Compound & Symmetry & Case & Functional & Remark & Cell volume per atom [Å3/atom] & lab value \\
\hline
Fe$_{6}$CoPt$_{2}$Ni$_{3}$ & No. 99 & - & PET-OMat-S (machine-learned potential) & - & 12 & - \\
SrPdFeAs$_{2}$ & No. 22 & [001] axis strained uniaxially by +1.6% & PET-OMat-S (machine-learned potential) & - & 20 & - \\
ordered PbCdS$_{0.5}$Se$_{1.5}$ & No. 8 & 3 GPa & PBEsol & - & 23 & - \\
PbHg$_{4}$S$_{5}$ & No. 139 & - & PBEsol & - & 21 & - \\
C$_{10}$H$_{10}$F$_{6}$ClN$_{2}$P & No. 12 & - & r²SCAN+rVV10 & - & 11 & - \\
ordered In$_{0.8}$Ga$_{0.2}$N & No. 82 & - & HISS & - & 14 & - \\
BaSr$_{2}$Ca$_{3}$ & No. 123 & +1% equibiaxial strain in (100) & r2SCAN & - & 51 & - \\
CuCPS & R3m & R3m order with 40% unlike pairs & r2SCAN & - & 20 & - \\
GaAl$_{3}$BAs$_{5}$ & No. 160 & - & PBEsol & - & 21 & - \\
Sr$_{2}$RhFeSi$_{2}$ & No. 115 & - & SevenNet-0 (machine-learned potential) & doubtful: it relaxed to a cell whose proportions differ from the given one's by over 8% & 22 & - \\
In$_{7}$P$_{2}$As$_{4}$Sb & No. 160 & - & PET-OMAD-S+D3(BJ) (machine-learned potential) & - & 27 & - \\
LaNi$_{4}$Al$_{3}$ & No. 166 & - & PBEsol & - & 15 & - \\
MgTe & P42/mnm & +1% uniaxial strain along [100] & PET-OMat-S (machine-learned potential) & - & 36 & unstrained MgTe (P63mc): volume = 33.00 Å³/atom (diffraction) \\
RuCo$_{2}$CuAl$_{4}$ & No. 166 & - & r²SCAN-L & - & 12 & - \\
Li$_{2}$AgF$_{3}$ & No. 164 & 6 GPa & PET-OMAD-S (machine-learned potential) & - & 9 & - \\
ordered AgCd$_{0.5}$Zn$_{1.5}$GaS$_{4}$ & No. 1 & 8 GPa & PBEsol & - & 19 & - \\